DFT results

Within PET-MAD-S 1.6 (machine-learned potential), ZnPb₂Se₂Te (I4/mmm) is found to have a heat of formation of -0.50 eV atom⁻¹.
Within LDA, Cd₂BaP₂ (P3̄m1) is found to have a heat of formation of -0.64 eV atom⁻¹.
BiNaTe₂ (R3̄m) was studied in PBEsol, where its heat of formation equals -0.52 eV atom⁻¹.
TaMo3 (P4/mmm) was studied in r²SCAN, where its heat of formation equals -0.13 eV atom⁻¹.
Within PBEsol, IrLi (P6̄m2) is found to have a heat of formation of -0.19 eV atom⁻¹.
Within r²SCAN, HfTiC (R3m) is found to have a heat of formation of -0.77 eV atom⁻¹.
V₂TaN₃ (P6̄m2) was studied in PET-MAD-S 1.6 (machine-learned potential), where its heat of formation equals -1.34 eV atom⁻¹.
Within r²SCAN, AlWC2 (P-6m2) is found to have a heat of formation of 0.08 eV atom⁻¹.
RhLaSi₃ (I4mm) was studied in LDA, where its heat of formation equals -0.90 eV atom⁻¹.
Within PBE, AlCu₂Co (P4/mmm) is found to have a heat of formation of -0.18 eV atom⁻¹.
Hf4CN3 (Pm-3m) was studied in PET-OMAD-S (machine-learned potential), where its heat of formation equals -1.76 eV atom⁻¹.
Within r²SCAN, YCu (Pm-3m) is found to have a heat of formation of -0.24 eV atom⁻¹. As measured, it has a formation enthalpy of -39 kJ/mol.